{"formula": "In3GaSe4", "sg": "P3m1", "xc": "r2SCAN+D3(BJ)", "elastic constant C33 [GPa]": 31.33, "elastic constant C44 [GPa]": 9.40, "Poisson's ratio (Hill average)": 0.256}
{"formula": "Ti2CaBaO6", "sg": "I-42m, #121", "case": "(100) in-plane biaxial strain of +1.2%", "xc": "PET-MAD-S 1.6 (machine-learned potential)", "energy relative to the unstrained cell [meV/atom]": 3.937, "mean in-plane stress, positive in tension [GPa]": 4.266}
{"formula": "MnCdSe2", "sg": "R-3m, #166", "case": "(0001) in-plane biaxial strain of -1.2%", "xc": "MACE-MPA-0 (machine-learned potential)", "energy relative to the unstrained cell [meV/atom]": 1.963, "mean in-plane stress, positive in tension [GPa]": -1.186}
{"formula": "Bi3SbTe6", "sg": "R3m, #160", "case": "(0001) in-plane biaxial strain of -1.6%", "xc": "PBE+D3", "energy relative to the unstrained cell [meV/atom]": 3.840, "mean in-plane stress, positive in tension [GPa]": -1.130}
{"formula": "Mg4SSeTe2", "sg": "Pm, #6", "case": "pressurized to 1.5 GPa", "xc": "GLLB-SC", "calculated smallest direct gap [eV]": 3.891}
{"formula": "L10 FePd", "xc": "EAM (force field)", "shear modulus (Hill average) [GPa]": 55.50, "Young's modulus (Hill average) [GPa]": 150.6, "elastic constant C11 [GPa]": 268.0, "elastic constant C12 [GPa]": 105.9, "elastic constant C13 [GPa]": 156.8, "elastic constant C33 [GPa]": 202.2}
{"formula": "In2TeO3", "sg": "Pma2, #28", "case": "fixed Hg2TeO3 cell", "xc": "rVV10", "mean distance to the nearest neighbour [Å]": 2.105, "mean distance from the In site to its first shell of neighbours [Å]": 2.433}
{"formula": "Ga2Ni9Nb", "sg": "P4/mmm, #123", "case": "(001) in-plane biaxial strain of +1%", "xc": "PW91", "remark": "doubtful: the average over energy may be far from the value at the Fermi level itself, and can even change the other way", "density of states within about 0.4 eV of the Fermi level [states/eV per atom]": 0.548}
{"formula": "ZrCu", "sg": "Pm-3m, #221", "case": "[110] axis strained uniaxially by +1.6%", "xc": "DFT-PBEsol", "remark": "doubtful", "mean transverse strain [%]": -0.689}
{"formula": "magnesium telluride (MgTe)", "sg": "F-43m, #216", "measured": "band gap = 3.6 eV", "xc": "DFT-HSE06", "calculated band gap [eV]": 3.24}
{"formula": "S", "sg": "P3121", "measured": "S (orthorhombic, Fddd): bulk modulus = 7.7 GPa", "xc": "PBEsol+D3", "bulk modulus [GPa]": 23}
{"formula": "Ni3Pd4Co3", "sg": "Cm, #8", "case": "[100] axis strained uniaxially by -0.8%", "xc": "DFT-PBEsol", "density of states within about 0.2 eV of the Fermi level [states/eV per atom]": 1.180, "spin polarisation near the Fermi level [%]": -75.10, "largest spin moment on one atom [μB]": 1.934, "energy relative to the unstrained cell [meV/atom]": 0.256, "uniaxial stress, positive in tension [GPa]": -0.900}
{"formula": "B5P4Sb", "sg": "Imm2, #44", "xc": "DFT-PBE", "formation energy [eV/atom]": -0.19}
{"formula": "In2AlP2As", "sg": "P3m1", "xc": "DFT-PBE", "elastic constant C13 [GPa]": 32.98, "elastic constant C33 [GPa]": 122.3, "elastic constant C44 [GPa]": 28.16, "Poisson's ratio (Hill average)": 0.275, "Vickers hardness (empirical estimate) [GPa]": 4.912, "longitudinal speed of sound in a polycrystal [km/s]": 4.948}
{"formula": "InLi3S2", "sg": "Cmme", "xc": "SevenNet-l3i5 (machine-learned potential)", "formation energy [eV/atom]": -0.77}
{"formula": "NiGdSb", "sg": "F-43m, #216", "xc": "DFT-HSE06", "calculated band gap [eV]": 0.38}
{"formula": "indium(II) selenide (InSe)", "sg": "P63/mmc, #194", "measured": "InSe (rhombohedral, R3m): formation enthalpy = -118 kJ/mol (298 K)", "xc": "DFT-PBE", "formation energy [eV/atom]": -0.43}
{"formula": "CaZnTi2O6", "sg": "P4/mmm", "xc": "DFT-PBEsol", "mean electron effective mass [m_e]": 0.39}
{"formula": "lead monoselenide (PbSe)", "sg": "P63/mmc, #194", "measured": "PbSe (rocksalt, Fm-3m): smallest direct gap = 0.29 eV (300 K)", "xc": "SCAN", "calculated smallest direct gap [eV]": 1.334}
{"formula": "Mo3WS6Se2", "sg": "Pm, #6", "case": "under uniaxial strain of +1% in the [010] direction, other dimensions fixed", "xc": "GLLB-SC", "hole mass (harmonic mean over directions) [m_e]": 0.786}
{"formula": "Pt3NiAl4", "sg": "R3", "case": "+1.5% uniaxial strain along [11-20]", "xc": "DFT-PBE", "lattice constant c [Å]": 8.365, "density [g/cm³]": 10.85, "mean distance to the nearest neighbour [Å]": 2.536, "shortest distance from Pt to its first shell of neighbours [Å]": 2.525, "longest distance from Pt to its first shell of neighbours [Å]": 3.091, "mean transverse strain [%]": -0.474}
{"formula": "AlCo2CuO4", "sg": "C2/m, #12", "case": "(001) in-plane biaxial strain of +1.5%", "xc": "DFT-PBE", "volume [Å³/atom]": 10.5}
{"formula": "CuPt-ordered GaAlAs2", "sg": "R3m", "case": "+1.2% biaxial strain in the (0001) plane", "xc": "SevenNet-0 (machine-learned potential)", "energy relative to the unstrained cell [meV/atom]": 2.606, "mean in-plane stress, positive in tension [GPa]": 1.443}
{"formula": "AlBP2", "sg": "P-6m2", "case": "at 4.5 GPa", "xc": "PBE+D3(BJ)", "change in volume [%]": -10.47}
{"formula": "Al3P2As", "sg": "Imm2, #44", "case": "[001] axis strained uniaxially by -2.25%", "xc": "GW (G₀W₀@PBE)", "calculated smallest direct gap [eV]": 2.313}
{"formula": "AlLaBaO4", "sg": "I4mm, #107", "xc": "DFT-PBEsol", "hole mass (harmonic mean over directions) [m_e]": 1.197, "shear modulus (Hill average) [GPa]": 71.66, "Young's modulus (Hill average) [GPa]": 185.0, "elastic constant C11 [GPa]": 235.9, "elastic constant C12 [GPa]": 101.8}
{"formula": "AsTe", "sg": "Fm-3m, #225", "case": "(111) in-plane biaxial strain of +0.5%", "xc": "PET-OMat-S (machine-learned potential)", "energy relative to the unstrained cell [meV/atom]": 0.120, "mean in-plane stress, positive in tension [GPa]": 0.180}
{"formula": "MgFeAu", "sg": "Amm2", "case": "at 5 GPa", "xc": "DFT-PBE", "volume [Å³/atom]": 15.4}
{"formula": "Zn2Cd3Mg3O8", "sg": "Pmm2, #25", "case": "(001) in-plane biaxial strain of +1.5%", "xc": "DFT-r2SCAN", "longest distance from Mg to its first shell of neighbours [Å]": 2.350, "strain normal to the (001) plane [%]": -1.133}
{"formula": "B3Al5N8", "sg": "Pm", "xc": "DFT-r2SCAN", "remark": "without LO-TO splitting", "highest zone-center phonon frequency [cm-1]": 1009}
{"formula": "Zn6SSe3Te2", "sg": "P3m1, #156", "xc": "PET-OMat-S+D3(BJ) (machine-learned potential)", "shear modulus (Hill average) [GPa]": 24.09, "Young's modulus (Hill average) [GPa]": 63.53, "elastic constant C11 [GPa]": 93.62, "elastic constant C12 [GPa]": 46.47, "elastic constant C13 [GPa]": 32.45, "elastic constant C33 [GPa]": 115.0}
{"formula": "Hf2CaBaO6", "sg": "I-42m, #121", "xc": "MACE-MPA-0 (machine-learned potential)", "remark": "without LO-TO splitting", "highest zone-center phonon frequency [cm-1]": 771}